Simulation summary

- AlBiCa2O6 (I4/m): r²SCAN0 calculated smallest direct gap 4.217 eV
- In2Ga2Al3P7 (R3m): r2SCAN calculated smallest direct gap 1.494 eV
- MgCd3S2Te2 (Pm): HSE06 calculated smallest direct gap 1.494 eV
- Al5C3N (P63mc), -1% biaxial strain in the (0001) plane: LDA calculated smallest direct gap 1.547 eV
- AlIn2Sb3 (P3m1): HSE12 calculated smallest direct gap 1.095 eV
- CdI6Sr2 (P-31m), pressure: 1.5 GPa: HSE06+D3 calculated smallest direct gap 3.225 eV
- LiTaF6 (Fm-3m): HSE06 calculated smallest direct gap 8.477 eV
- ordered MgSiP0.5Sb0.5As (C2), under biaxial strain of -3% in the (001) plane: PBEsol+D3(BJ) calculated smallest direct gap 0.740 eV
- BrF3PdRbTl (Pm), under biaxial strain of -2% in the (001) plane: evGW0@r²SCAN calculated smallest direct gap 4.544 eV
- ordered Cd0.75Zn0.25O (P-43m), under biaxial strain of -0.5% in the (110) plane: HISS calculated smallest direct gap 2.024 eV, energy relative to the unstrained cell 0.363 meV/atom, mean in-plane stress, positive in tension -0.783 GPa [lab value: unstrained Cd0.75Zn0.25O (alloy, Fm-3m): optical gap = 2.8 eV]
- GeSi5 (I-4m2), -1.6% uniaxial strain along [001]: HSE06 calculated smallest direct gap 0.969 eV
- calcium disulfide (CaS2) (Immm): LC-ωPBE calculated smallest direct gap 8.287 eV, shear modulus (Hill average) 14.31 GPa, Young's modulus (Hill average) 39.23 GPa, Poisson's ratio (Hill average) 0.370, longitudinal speed of sound in a polycrystal 5.308 km/s, transverse speed of sound in a polycrystal 2.408 km/s